DFT results

crystal	symmetry	system	functional	remark	result	experiment
Cd2HgZn3Te6	P31m	-	LDA	-	transverse wave speed c_T in a polycrystalline solid 1.623 km/s; Debye temperature Θ_D from the average sound velocity 173.8 K	-
Al₅CuMn₄	P4/mmm, tetragonal	-	r²SCAN	-	bulk modulus K 112 GPa	-
ordered PtS₁.₅Se₀.₅	P2/m, monoclinic	-	rVV10	-	cell volume per atom 20.0 Å³ per atom	-
Zn₆AgAu₈	-	slab model of the (0001) surface, around 11 Å in thickness, indices relative to the ordered structure's axes	HSE06	-	computed band gap E_g 0.00 eV	-
ordered Ba₀.₂₅Sr₀.₇₅S	P4/mmm, tetragonal	(110) face, 15.2 Å thick film	r2SCAN+D3(BJ)	-	computed band gap E_g 2.67 eV	-
V₂MgO₄	I4₁/amd, tetragonal	-	PBEsol	not the ground state	N(E) within ~0.4 eV of E_F 0.649 states/eV per atom; spin polarization P close to the Fermi level 72.26 %; largest local spin magnetic moment μ_spin 1.495 μ_B	ordered moment 0.7 μB (for V, neutron diffraction)
Ge₂As₂Te₅	P3̄m1, trigonal	tungsten-for-arsenic substitution (W_As), 1/8 substitution	r2SCAN+rVV10	-	energy of substitution 0.91 eV	-
VTeSe₄	P1̄, triclinic	nanosheet, 1-layer	r2SCAN+rVV10	-	conduction band minimum below the vacuum level 5.03 eV	-
ordered Mg₀.₂Cd₀.₈S₀.₆Se₀.₄	R3m, rhombohedral	(112̄0) face, 8.3 Å thick film	HSE06	-	computed band gap E_g 2.63 eV	-
L12 Rh₃Sc	-	-	r2SCAN+rVV10	-	cell volume per atom 14.6 Å³ per atom	volume 14.83 Å³/atom (diffraction)
Cu3Au-type SnNi₃	-	niobium-for-tin substitution (Nb_Sn), 1/8 substitution	HSE06	-	N(E) within ~0.4 eV of E_F 0.283 states/eV per atom	-
MnCa₅P₄	Cm, monoclinic	neutral antisite manganese on the calcium sublattice (Mn_Ca) (site 3 of 5), 30 atoms/cell	r²SCAN	not the ground state	mean outward relaxation of the nearest neighbours around the defect -0.051 angstrom; greatest distance moved by any host atom 0.253 angstrom	-